1. CaB3O3(OH)5·4H2O in P21/c: MS2 lattice constant a 8.314 angstrom, unit-cell parameter b 12.173 angstrom, c 10.637 angstrom, unit cell parameter beta 113.48 degrees
2. KAl₃(SO₄)₂(OH)₆ in R-3m: r²SCAN+rVV10 lattice constant a 6.972 angstrom, c 16.991 angstrom [measured: a = 6.97, c = 17.27 Å (alunite)]
3. CuP₂ in P2₁/c: revTPSS lattice constant a 5.762 angstrom, unit-cell parameter b 4.775 angstrom, c 7.429 angstrom, unit cell parameter beta 113.05 degrees [measured: a = 5.8, b = 4.806, c = 7.526 Å (X-ray diffraction, on the paper's own axes)]
4. rock salt RbCl: AM05 lattice constant a 6.660 angstrom [measured: a = 6.54 Å (rock salt, 298 K)]
5. α-As₂Te₃ in C2/m: HSE06+D3 lattice constant a 13.965 angstrom, unit-cell parameter b 3.961 angstrom, c 9.651 angstrom, unit cell parameter beta 95.46 degrees [measured: a = 14.4 Å (300 K, on the paper's own axes)]
6. Ni₂TiAl in Fm-3m: HSE06+D3 lattice constant a 5.752 angstrom [measured: a = 5.87 Å]
7. CaB4O7 in P21/c: AM05 lattice constant a 7.885 angstrom, unit-cell parameter b 9.873 angstrom, c 14.459 angstrom, unit cell parameter beta 120.79 degrees
8. Cs2ZnGe3Se8 in P212121: r²SCANh lattice constant a 7.627 angstrom, unit-cell parameter b 13.141 angstrom, c 17.763 angstrom [measured: a = 7.576, b = 12.619, c = 17.654 Å (293 K, diffraction, on the paper's own axes)]
9. rubidium-intercalated graphite (RbC₈): revTPSS lattice constant a 4.968 angstrom, unit-cell parameter b 8.605 angstrom, c 22.609 angstrom [measured: a = 4.94, c = 22.73 Å (KC8 type, on the paper's own axes)]
10. barite (BaSO₄): DFT (LDA) lattice constant a 8.730 angstrom, unit-cell parameter b 5.312 angstrom, c 7.020 angstrom [measured: a = 8.884, b = 5.458, c = 7.153 Å (diffraction, on the paper's own axes)]
11. NaCl-type NaBr: OFR2 lattice constant a 5.864 angstrom [measured: a = 5.977 Å (NaCl structure, 299 K)]
12. monoclinic TaNi₃: DFT (r2SCAN) lattice constant a 4.505 angstrom, unit-cell parameter b 5.081 angstrom, c 8.575 angstrom, unit cell parameter beta 100.83 degrees [measured: a = 4.532, b = 5.125, c = 8.632 Å (quoted cell, on the paper's own axes)]